Computed values

PBEsol gives Cs2ZnSnTeSe3 in Cm an orientationally averaged effective hole mass (harmonic average) of 0.508 mₑ.
PBEsol predicts that ScGaAlN₃ in P3m1, No. 156 (shear strain of +3.6% between the [0001] and [11-20] directions) (remark: without LO-TO splitting) has a maximum zone-center phonon frequency (no LO-TO splitting) of 705 cm-1.
PBEsol predicts that SiSn in P3m1, No. 156 (-0.75% biaxial strain parallel to (0001)) has an orientationally averaged effective hole mass (harmonic average) of 0.107 mₑ, an elastic strain energy of 1.415 meV per atom and an average in-plane stress (tensile positive) of -1.119 GPa.
HSE06 gives Y₆WS₁₂ in R-3, No. 148 a CBM effective mass of 0.83 mₑ.
HSE06+D3 gives CH4N2Se in P21212 (remark: doubtful: two programs disagree under rVV10) a lattice parameter a of 4.265 angstrom.
r2SCAN gives Cu₃Cd₂AsO₆ in C2/m, No. 12 a theoretical density of 6.243 g cm⁻³, an average nearest-neighbor distance ⟨d_NN⟩ of 1.911 angstrom, a lattice parameter a of 5.595 angstrom, a unit-cell edge length b of 9.837 angstrom, a cell length c of 6.034 angstrom and a conventional unit-cell parameter β of 110.1 °.
In experiments on C6H12N2O4 (P-1) at ambient pressure, the volume is 8.17 Å³/atom (120 K, diffraction). rVV10 gives C₆H₁₂N₂O₄ in P-1, No. 2 (under an applied pressure of 2 GPa) a V/N of 7.5 Å^3/atom.
Experiment gives CaC2 (I, tetragonal, I4/mmm) at ambient pressure a = 3.89, c = 6.38 Å. Experiment gives CaC2 (I4/mmm) at ambient pressure a density of 2.22 g/cm³ (specific gravity). PBEsol predicts that CaC₂ (calcium carbide) in I4/mmm, No. 139 (under an applied pressure of 2 GPa) has a lattice parameter a of 3.776 angstrom, a cell length c of 6.308 angstrom, a theoretical density of 2.367 g cm⁻³, an average nearest-neighbor distance ⟨d_NN⟩ of 1.681 angstrom, a smallest first-neighbour distance of carbon of 1.260 angstrom and a distance from carbon to the furthest atom in its first coordination sphere of 1.260 angstrom.
rVV10 predicts that C₁₈H₂₂N₂O₄ in P-1, No. 2 has an enthalpy of formation of -0.32 eV per atom.
PBEsol predicts that MgHg₂Zn₂Se₅ in C222₁, No. 20 (remark: doubtful: the gap is so narrow that the bands may be inverted) has a CBM effective mass of 0.04 mₑ.
PBEsol gives LuCu₂Si in Cmcm, No. 63 (+1% biaxial strain parallel to (100)) a V/N of 15.4 Å^3/atom.
r2SCAN predicts that HfCoGa₂ in Cmcm, No. 63 (+2% biaxial strain parallel to (100)) has a near-Fermi-level density of states (DOS, window half-width ≈ 0.2 eV) of 0.392 states/eV per atom and an average in-plane stress (tensile positive) of 4.159 GPa.
r2SCANh predicts that SrSbS₄ in P-1, No. 2 (+3% biaxial strain parallel to (001)) has a calculated VBM–CBM gap of 1.87 eV.
r2SCAN predicts that BeSiSb2 in Pmm2 has a theoretical density of 4.725 g cm⁻³ and an average nearest-neighbor distance ⟨d_NN⟩ of 2.483 angstrom.
HSE06 gives BaRu₂SbP in I4mm, No. 107 (at the lattice parameters of BaRu₂AsP) a C33 of 97.49 GPa, a C44 of 53.81 GPa, a ν_H of 0.291, a longitudinal acoustic velocity (polycrystalline average) of 4.706 km s⁻¹, a S-wave velocity of the polycrystalline material of 2.555 km s⁻¹ and a θ_D from the mean sound velocity of 310.8 K.
r2SCAN-L predicts that Pt₃Hg₅ in Cmmm, No. 65 has a V/N of 19.4 Å^3/atom.
PBEsol predicts that NbW₃Co₈ in P-4m2, No. 115 has an enthalpy of formation of -0.07 eV per atom.
r2SCAN gives PtCuNi₂Al₄ in Amm2, No. 38 a near-Fermi-level density of states (DOS, window half-width ≈ 0.2 eV) of 0.295 states/eV per atom.
As measured, MnNi (Pm-3m) has a volume of 13.23 Å³/atom (diffraction). PBEsol gives B2 MnNi a V/N of 11.8 Å^3/atom.
r2SCAN gives SbGaS₂Se in Cm, No. 8 an enthalpy of formation of -0.43 eV per atom.
M05 gives CdB₂O₃F₂ in P31m, No. 157 a calculated VBM–CBM gap of 6.20 eV.
rSCAN predicts that LaZnGa3 in I-4m2 (+5.4% shear strain between [100] and [001]) has a near-Fermi-level density of states (DOS, window half-width ≈ 0.2 eV) of 0.227 states/eV per atom.
PBEsol predicts that CdGa4P4S in R3m (+0.75% biaxial strain in the (10-10) plane) has an elastic strain energy of 1.044 meV per atom and an average in-plane stress (tensile positive) of 1.213 GPa.
LDA gives Cu₂HfZr₂S₈ in C2/m, No. 12 a near-Fermi-level density of states (DOS, window half-width ≈ 0.4 eV) of 0.404 states/eV per atom.
PBEsol gives Y₅Sn₃N₈ in R-3m, No. 166 a lowest zone-centre optic mode frequency (negative when imaginary) of -53.76 cm-1.
r2SCANh predicts that Pb₂AlNbO₆ in Fm-3m, No. 225 has a calculated VBM–CBM gap of 3.80 eV.
r2SCAN+D3(BJ) predicts that C₃H₁₂GaN in R3m, No. 160 has a calculated minimum direct band gap of 6.182 eV.
r2SCAN+D3(BJ) gives SnAu2F8 in P-1 a lattice parameter a of 5.061 angstrom, a unit-cell edge length b of 5.688 angstrom, a cell length c of 6.017 angstrom, a theoretical density of 6.972 g cm⁻³ and an average nearest-neighbor distance ⟨d_NN⟩ of 1.950 angstrom.
PBEsol predicts that InTaNi2 in P4/mmm has a θ_D from the mean sound velocity of 284.5 K.
LDA predicts that C₁₂H₁₆CdN₂S₈ in C2/m, No. 12 (-1.6% biaxial strain parallel to (010)) has a calculated VBM–CBM gap of 1.25 eV.
rSCAN gives CsPbBr3 in Cmcm (remark: doubtful: it includes the strain energy of another functional's geometry) an enthalpy of formation of -1.58 eV per atom.
PBEsol predicts that Rb₂PbTe₂ in Ibam, No. 72 (biaxially strained by +1.5% in the (001) plane, cell otherwise fixed) has an orientationally averaged effective hole mass (harmonic average) of 1.659 mₑ, an elastic strain energy of 2.034 meV per atom and an average in-plane stress (tensile positive) of 0.476 GPa.